KSmPdO3 (C2/m): theory against experiment

Volume: calculated: GGA-PBEsol 15.01 Å³/atom; r²SCAN 15.27 Å³/atom; HSE06 15.34 Å³/atom; MACE-MPA-0+D3(BJ) (machine-learned potential) 15.39 Å³/atom; GGA-PBE 15.84 Å³/atom | lab: 15.23 Å³/atom (294 K, diffraction)